Computed values

HfZr3CN3 (P3m1) by r²SCAN => volume 12.2 Å³ per atom
rhombohedral Al2TeSe (R3m, No. 160) by LDA => volume 26.7 Å³ per atom
lonsdaleite silicon, -0.5% uniaxial deformation along [0001] by LDA (remark: without LO-TO splitting) => highest zone-center phonon frequency 511 cm⁻¹ [observed: unstrained Si (4-layer polytype, P63/mmc): highest zone-centre phonon = 516 cm⁻¹ (powder, Raman at room temperature)]
orthorhombic sulphur dioxide (Aea2, No. 41) by HSE06+D3 => lattice constant a 6.099 Å, density 1.867 g/cm³, mean distance to the nearest neighbour 1.423 Å, shortest distance from S to its first shell of neighbours 1.423 Å, longest distance from S to its first shell of neighbours 1.423 Å [observed: a = 6.07, b = 5.94, c = 6.14 Å (143 K, diffraction, on the paper's own axes); SO2 (phase not stated): density = 1.9 g/cm³]
trigonal CdBaO2 (P3121, No. 152) by r²SCAN => calculated band gap 2.09 eV
Ca2CuIn (P4/mmm), on the lattice of Ca2AgIn by PBEsol (remark: doubtful) => mean Fermi velocity 4.730 10⁵ m/s
In2HfN2 (R-3m) by M06-SX => calculated band gap 0.46 eV
zinc-blende ZnSe (F-43m), +3% uniaxial strain along [111] by DSH => calculated band gap 2.65 eV [observed: ZnSe (F-43m): band gap = 2.7 eV (p-type)]
hexagonal Ti2CSi (P63/mmc, No. 194), biaxially strained by +1.5% in the (0001) plane, cell otherwise fixed by HISS => lowest optical phonon at the zone centre (negative if imaginary) 122.4 cm⁻¹
Sc2TeS (R3m), +2% biaxial strain in the (11-20) plane by HSE06 => volume 21.4 Å³ per atom
Ca4GeS5 (I4) by PET-OMAD-S (machine-learned potential) => formation energy -1.82 eV per atom
Cd2OS (Pnma) by HSE06 => formation energy -0.82 eV per atom
V2ReCuAs2 (Imma) by LDA => density of states within about 0.4 eV of the Fermi level 0.556 states/eV per atom
rhombohedral Al4Ni (R-3m, No. 166) by r²SCAN => lowest optical phonon at the zone centre (negative if imaginary) 100.3 cm⁻¹
orthorhombic WTi3 (Immm, No. 71) by r²SCAN => resistivity at 300 K 61.9 μΩ cm
monoclinic ZnAu2SiSe2S2 (C2, No. 5) by PBEsol (remark: doubtful) => mean electronic relative permittivity 9.714, long-wavelength refractive index (mean over directions) 3.117
2H-barium nickelate (P63/mmc, No. 194), +0.75% isotropic strain within the (10-10) plane by r2SCAN+rVV10 => volume 13.1 Å³ per atom [observed: unstrained BaNiO3 (P63/mmc): volume = 13.20 Å³/atom (diffraction)]
BSF (P3m1) by rev-vdW-DF2 => formation energy -1.55 eV per atom
zinc-blende BeS (F-43m) by optB86b-vdW => energy relative to the wurtzite structure -7.65 meV/atom
SnSiSSe3 (P3m1), on the lattice of SnGeSSe3 by sX-LDA => calculated smallest direct gap 1.354 eV
Ba3Se2Te (P-3m1) by PBEsol (remark: without LO-TO splitting) => highest zone-center phonon frequency 147 cm⁻¹
LuTiGe4 (Amm2) by r²SCAN (remark: without LO-TO splitting) => highest zone-center phonon frequency 255 cm⁻¹
cubic MoBaO3, -0.5% uniaxial deformation along [001] by HSE06 => density of states within about 0.2 eV of the Fermi level 0.318 states/eV per atom, energy relative to the unstrained cell 0.100 meV/atom, uniaxial stress, positive in tension -0.623 GPa
rhombohedral BeRb2Cs2P2 (R-3m, No. 166) by PET-OMAD-S (machine-learned potential) => elastic constant C44 2.27 GPa, Poisson's ratio (Hill average) 0.372, longitudinal speed of sound in a polycrystal 2.551 km/s, transverse speed of sound in a polycrystal 1.153 km/s, elastic Debye temperature 116.2 K
triclinic C2F6O3 (P-1, No. 2), under an applied pressure of 6 GPa by HSE06+D3(BJ) => calculated smallest direct gap 7.942 eV
ReO3-type tungsten(VI) oxide by CHGNet 0.3.0 (machine-learned potential) (remark: without LO-TO splitting) => highest zone-center phonon frequency 506 cm⁻¹
trigonal ZrY2N3 (P-3m1, No. 164), under an applied pressure of 4 GPa by PBEsol => density of states within about 0.2 eV of the Fermi level 0.186 states/eV per atom
tetragonal PbCs2Cl4Br2 (I4/mmm, No. 139) by PBEsol => calculated smallest direct gap 0.762 eV
rhombohedral ZnPt3CaSr (R3m, No. 160), -1.5% uniaxial deformation along [1-100] by r2SCAN+SOC => density of states within about 0.2 eV of the Fermi level 0.283 states/eV per atom, energy relative to the unstrained cell 2.286 meV/atom, uniaxial stress, positive in tension -2.590 GPa
cubic Cu2Si (Fm-3m, No. 225) by r²SCAN (remark: without LO-TO splitting) => highest zone-center phonon frequency 335 cm⁻¹
hexagonal Zn6AuPd2 (P-62m, No. 189) by r2SCAN+SOC => density of states within about 0.2 eV of the Fermi level 0.288 states/eV per atom
tetragonal Rh3V2Mg (P4/mmm, No. 123) by PBEsol => bulk modulus 181 GPa